Simulation summary

compound  space group  case  functional  remark  result  experiment
hexagonal chromium disilicide  -  (0001) in-plane biaxial strain of -1%  BLYP  without LO-TO splitting  highest Γ-point phonon frequency 428 cm^-1  CrSi2 (P6222): highest zone-centre phonon 456 cm⁻¹ (the highest Raman-active mode, at 295 K, by Raman spectroscopy, on a single crystal)
orthorhombic silicon disulfide  -  -  r2SCAN+D3(BJ)  -  average volume per atom 24.3 Å^3/atom  volume 24.65 Å³/atom (diffraction)
Cu2InGa  #123  cell parameters taken from Ir2InGa  r2SCAN  -  DOS near E_F (about ±0.2 eV) 0.326 states/eV per atom; mean Fermi velocity ⟨v_F⟩ 10.47 10⁵ m/s; Drude ħω_p (rms average over x, y and z) 8.945 eV; intraband plasma energy for polarisation parallel to the basal plane 8.623 eV; c-axis Drude plasma frequency 9.557 eV; directionally averaged resistivity–mean free path product 7.988 10⁻¹⁶ Ω m²  -
YCuMnGe2  #119  uniaxial strain ε = +1.5% along [110]  r2SCAN  -  magnetic moment 0.75 μB/atom  -
MgZnAl  #189  -  PET-OMAD-S (machine-learned potential)  without LO-TO splitting  highest Γ-point phonon frequency 299 cm^-1  -
NbV2Au9  #164  -  optB86b-vdW  -  magnetic moment 0.53 μB/atom  -
V3Pd4  P6/mmm  -  PBEsol  -  ΔH_f -0.19 eV per atom  -
Al5PAs4  #160  -  r2SCAN  -  min. optical phonon freq. at Γ (imag. as negative) 56.60 cm^-1; orientation-averaged phonon thermal conductivity at 300 K 61.97 W m-1 K-1; in-plane (⊥ c) lattice thermal conductivity at 300 K 69.76 W m-1 K-1; isotropic average of the lattice thermal conductivity tensor at 300 K in the absence of isotopic disorder 61.97 W m-1 K-1  -